DFT results

Within optB86b-vdW, Ta (elemental tantalum) (space group Im-3m, cubic) (-1.5% biaxial strain parallel to (111), zero out-of-plane strain) is found to have a density of electronic states g(E) within roughly 0.2 eV on either side of the Fermi level of 1.325 states/eV per atom, a Fermi velocity averaged over the Fermi surface of 6.103 10⁵ m/s, a polarization-averaged intraband plasma energy of 9.258 eV, an ω<sub>p</sub> (basal plane) of 9.255 eV, a ħω_p,c of 9.263 eV and a (ρλ)_avg over directions of 4.049 10⁻¹⁶ Ω m². As measured, unstrained Ta (Im-3m) has a plasma energy of 7.2 eV (295 K, Drude fit) and a plasma energy of 6.2 eV. B19 TiPt (space group Pmma, orthorhombic) was studied in DFT-LDA, where its density of electronic states g(E) within roughly 0.2 eV on either side of the Fermi level equals 1.040 states/eV per atom and its Fermi velocity averaged over the Fermi surface equals 3.291 10⁵ m/s.